We ran r2SCAN+D4 on C9H8BrNO2 in P-1 (at 8 GPa) and found that its volume is 7.9 Å³/atom. Measurements on C9H8BrNO2 (P-1) at ambient pressure find a volume of 11.08 Å³/atom (296 K, diffraction).
When LiTlO in Pmmn is calculated with GGA-PBEsol (remark: doubtful), the average electronic part of the relative permittivity is 8.582 and the direction-averaged n(0) is 2.929.
We ran HSE on ordered Rb0.75K0.25InAsH in R3m and found that its conduction-band effective mass is 0.11 m_0.
When TiSeS4 in P2/m (-3.6% biaxial strain in the (100) plane) is calculated with HSE06+D3, the calculated minimum direct energy gap is 1.179 eV, the 50th-percentile optical transition energy is 3.588 eV, the total energy per atom referenced to zero strain is 32.68 meV per atom and the average in-plane stress (σ_xx + σ_yy)/2 (tensile > 0) is -7.239 GPa.
We ran GGA-PBEsol on Co9Cu5 in Amm2 (+2.4% biaxial strain in the (001) plane) and found that its maximum distance from Cu to its first-shell neighbors is 2.548 Å and its lattice strain Δd/d_0 of the (001) planes is -1.997 %.
We ran GGA-PBEsol on cubic sodium selenoantimonate (at 3 GPa) (remark: doubtful) and found that its average electronic part of the relative permittivity is 7.630 and its direction-averaged n(0) is 2.762.
When Ir5Sn2 in P4/mmm is calculated with GGA-PBEsol, the formation enthalpy is 0.23 eV/atom.
We ran HSE03 on Mo3IrPtAl3 in P3 (P3 order with 50% unlike pairs) and found that its calculated E_g is 0.00 eV.
When K2CaSnSe4 in P2/m is calculated with PET-MAD-S 1.6 (machine-learned potential) (remark: without LO-TO splitting), the ω_max(Γ) is 232 cm^-1.
We ran r²SCAN on Ag2HgSnS2Te2 in Fmm2 and found that its volume is 29.1 Å³/atom.
We ran LDA on CaFeAs2O6 in R3 and found that its net magnetic moment μ is 0.40 μB per atom.
When GeSiC3 in Imm2 is calculated with PET-OMat-S (machine-learned potential), the volume is 10.2 Å³/atom.
When orthorhombic silicon disulfide (-4.5% biaxial strain in the (010) plane) is calculated with PBEsol+D3 (remark: doubtful: it relaxed to a cell whose proportions differ from the given one's by over 8%), the total energy per atom referenced to zero strain is 19.78 meV per atom and the average in-plane stress (σ_xx + σ_yy)/2 (tensile > 0) is -3.012 GPa.
We ran PET-OMAD-S (machine-learned potential) on LiScInAl in Pmmm (remark: doubtful: it relaxed to a cell whose proportions differ from the given one's by over 8%) and found that its lowest optical phonon frequency at Γ (imaginary shown as negative) is 63.18 cm^-1.
When Ni3Cu2Al in C2/m is calculated with PET-OMat-S (machine-learned potential), the lowest optical phonon frequency at Γ (imaginary shown as negative) is 127.8 cm^-1.
We ran HSE on Zr3PdNiCuAl3 in P-6 (-0.75% biaxial strain in the (11-20) plane) and found that its volume is 16.5 Å³/atom.